Calculated properties

crystal; symmetry; system; measured; method; remark; result
Co2Ni8Pt; C2/m; -; -; r²SCAN; -; net moment 0.90 μB per atom
C5GeSi5Sn; P2; neutral Si monovacancy (site 2 of 3), supercell size: 24 atoms, reference: pure elements; -; SCAN; doubtful: it includes the strain energy of another functional's geometry; defect formation energy 2.27 eV
Br6Cd2Sn; C2/m; 2D slab, 2 monolayers; -; r2SCAN+D3(BJ); -; electron affinity 3.63 eV
Pb4S7Sn3; Cm; neutral Sn-on-Pb antisite (site 3 of 4), simulation box of 42 atoms; -; GGA-PBEsol; doubtful: the k-points may have missed a band edge, or a crossing of bands; calculated widest gap near the Fermi level 0.220 eV
Te6Zr5; P-3m1; Hf incorporated on the Zr sublattice (site 4 of 4), substituted fraction x = 1/15; -; rev-vdW-DF2; doubtful: it includes the strain energy of another functional's geometry; substitution energy 0.43 eV
F3InV; Pm-3m; Mo incorporated on the vanadium sublattice, substituted fraction x = 1/6; -; SOGGA; doubtful; "net spin moment of the cell 0.292 μB; largest spin moment on one atom 2.599 μB"
Ti3MoCu2; P4/mmm; (101) surface, 11.8 Å film; -; GGA-PBEsol; -; work function 4.14 eV
Hf2Zr10AlGaSb4; Imm2; -; -; r²SCAN; -; calculated band gap 0.00 eV
C2MoU; Pnma; (010) facet, thickness t = 7.9 Å; -; GGA-PBEsol; -; calculated band gap 0.00 eV
AlB4Ga3N8; Pm; C incorporated on the N sublattice (site 2 of 8), 6.25% C doping; -; r2SCAN+D3(BJ); -; "lattice constant a 4.440 Å; lattice constant b 2.678 Å; lattice constant c 11.68 Å; mean distance from the doped site to its 3 nearest neighbours 1.937 Å; change in volume per atom -0.042 %"
Ag4Mg8Y; C2/m; Li incorporated on the Mg sublattice (12-fold site), substituted fraction x = 1/16; -; HSE; -; density of states within about 0.4 eV of the Fermi level 0.423 states/eV per atom
ordered Mg0.5Zn0.5O; P-4m2; (100) facet, thickness t = 8.1 Å; -; PBEsol+D3(BJ); -; electron affinity 3.65 eV
Hg3S2Se2Zn; Cmm2; Bi incorporated on the Zn sublattice, substituted fraction x = 1/4; -; r2SCAN+D3(BJ)-ATM+SOC; doubtful: it includes the strain energy of another functional's geometry; substitution energy 2.44 eV
B4C4LiNa3; P-6m2; -; -; HSE; -; energy of formation -0.12 eV per atom
ζ′-Au5Sn; -; Pb incorporated on the Au sublattice (next to 9 Au and 3 Sn), substituted fraction x = 1/20; -; HISS; doubtful; density of states within about 0.4 eV of the Fermi level 0.217 states/eV per atom
Ga2Te5; I4/m; In substituting for Ga, 1 in 8; Ga2Te5 (I4/m): smallest direct gap 1.36 eV (film, optical absorption corrected for scattering); r2SCAN+rVV10; -; "calculated widest gap near the Fermi level 1.284 eV; calculated gap between filled and empty levels 1.284 eV"
MnIn; P4/mmm; -; -; AM05; -; calculated band gap 0.00 eV
Zr2CrZn; P4/mmm; (110) surface, 6.9 Å film; -; r²SCAN; doubtful; net moment 0.49 μB per atom
B4Co2NiPt; Cm; -; -; SG4; -; density of states within about 0.4 eV of the Fermi level 0.440 states/eV per atom
In3Te4; R-3m; Pb substituting for In (site 1 of 2), 1 in 12; -; TM; -; density of states within about 0.4 eV of the Fermi level 0.228 states/eV per atom
hexagonal perovskite Ba5O15Ta4; -; Mn incorporated on the Ta sublattice (3-fold site), substituted fraction x = 1/4; -; mTASK; -; "net spin moment of the cell 2.015 μB; largest spin moment on one atom 2.500 μB"
NiGe; P6/mmm; (10-10) surface, 14.3 Å film; -; TASK; doubtful; work function 4.24 eV
CoGeRuTi; F-43m; (110) facet, thickness t = 8.4 Å; -; WC; -; work function 4.42 eV
Bi2Sb2S3Te3; Pm; sheet, 1 layer; -; HSE06+D3(BJ); -; electron affinity 4.48 eV
CoGaGe; P4/nmm; -; -; BEEF-vdW; -; "density of states within about 0.2 eV of the Fermi level 0.365 states/eV per atom; spin polarisation near the Fermi level 26.30 %; largest spin moment on one atom 0.538 μB"
Ca2Ir2Ni; Immm; (100) facet, thickness t = 10.8 Å; -; r2SCAN+rVV10; doubtful: it includes the strain energy of another functional's geometry; surface energy 1.64 J/m²
PdPtCuAl; Fmmm; -; -; HSE; -; "density of states within about 0.4 eV of the Fermi level 0.198 states/eV per atom; shear modulus (Hill average) 66.52 GPa; Young's modulus (Hill average) 178.1 GPa; highest zone-centre vibration of the computed cell 335.5 cm⁻¹; energy of mixing from Pt2CuAl and Pd2CuAl in the Pmmm structure -13.09 meV/atom; Poisson's ratio (Hill average) 0.339"
Cr5MoP4Zr; Amm2; -; -; v2-sregTM; -; "density of states within about 0.4 eV of the Fermi level 0.763 states/eV per atom; spin polarisation near the Fermi level 23.42 %; largest spin moment on one atom 1.620 μB"
AsLaNZn; P63mc; (11-20) facet, thickness t = 4.0 Å; -; DFT-LDA; -; work function 4.09 eV
Pt7Ag5; P2/m; Zn substituting for Ag (next to 5 Ag and 7 Pt), 1 in 10; -; HSE; -; substitution energy -1.26 eV
Nb5Ta2Ti; I4/mmm; neutral Nb monovacancy (next to 8 Nb), simulation box of 32 atoms; -; TASK; -; density of states within about 0.4 eV of the Fermi level 1.343 states/eV per atom
Cs2NaLaBr2Cl4; I4/mmm; -; -; GGA-PBEsol; -; energy of formation -2.12 eV per atom